Benchmark for SrGaO(BO3) (Pccn)

Volume: lab: 14.18 Å³/atom (diffraction) | calculated: r²SCAN 14.21 Å³/atom